Calculated properties

Q: What does PBE+D3(BJ) give for SnCdO₂ (#11)?
A: The calculated minimum direct energy gap is 0.972 eV.

Task: estimate the GW (G0W0@PBE) result for GaP (R-3m) (at 12 GPa).
Answer: calculated minimum direct energy gap 1.898 eV
When GaP (zincblende, F-43m) at ambient pressure is measured, the smallest direct gap is 2.78 eV (300 K, at zone centre).

Task: estimate the DFT (PBE) result for W₂GaCuO₈ (#3) (-1.5% equibiaxial strain in (100)).
Answer: calculated minimum direct energy gap 0.617 eV

Task: estimate the r2SCAN+D3(BJ) result for sodium bismuth disulfide (#166) (-1.6% equibiaxial strain in (0001)).
Answer: calculated minimum direct energy gap 2.009 eV
Experimentally, NaBiS2 (alloy, Fm-3m) has a band gap of 1.4 eV (nanostructure, optical absorption).

Task: estimate the DFT (LDA) result for GaIn₃Te₂Se₂ (#156) ([11̄00] axis strained by -4.5%, remaining dimensions unchanged).
Answer: calculated minimum direct energy gap 0.255 eV

Task: estimate the DFT (PBE) result for Mg₇SeTe₆ (#166) (+1.2% equibiaxial strain in (0001)).
Answer: calculated minimum direct energy gap 1.044 eV

Q: What does hybrid DFT (HSE06) give for zincblende magnesium telluride?
A: The calculated minimum direct energy gap is 3.091 eV.
Experimentally, MgTe (F-43m) has a band gap of 3.5 eV (quoted in the Experimental column of Table 1).

Q: What does PBE0@PBE give for α-Zn3P2 (P42/nmc) (+2% biaxial strain in the (100) plane)?
A: The calculated minimum direct energy gap is 1.636 eV.
Experiment gives unstrained Zn3P2 (tetragonal, P42/nmc) a band gap of 1.5 eV (direct).

Q: What does HSE06@PBE give for Ga₂MgS₂Se₂ (#5) (+2.25% equibiaxial strain in (001))?
A: The calculated minimum direct energy gap is 3.130 eV.

Q: What does HSE06@PBE give for wurtzite ZnS (P63mc)?
A: The calculated minimum direct energy gap is 3.213 eV.
Experimentally, ZnS (P63mc) has a band gap of 3.91 eV (2H, 2 K, gap at Gamma).

Q: What does DFT (PBEsol) give for ordered Cd₀.₇₅Zn₀.₂₅S (#215) (shear strain of +3% between the [001] and [110] directions)?
A: The calculated minimum direct energy gap is 1.140 eV.

Task: estimate the HSE06@PBE result for ordered InSe₀.₈₇₅S₀.₁₂₅ (#156).
Answer: calculated minimum direct energy gap 0.910 eV

Task: estimate the r2SCAN+rVV10 result for Ti₃Ba₄O₁₀ (#64) (+2.4% uniaxial strain parallel to [010]).
Answer: calculated minimum direct energy gap 2.418 eV

Task: estimate the DFT (r2SCAN) result for ZrSiC2 (P63mc).
Answer: calculated minimum direct energy gap 1.160 eV

Task: estimate the HSE03 result for a sheet of HfPtS4.
Answer: calculated minimum direct energy gap 1.925 eV

Task: estimate the rSCAN result for ZrSi3O8 (P2/m).
Answer: calculated minimum direct energy gap 1.784 eV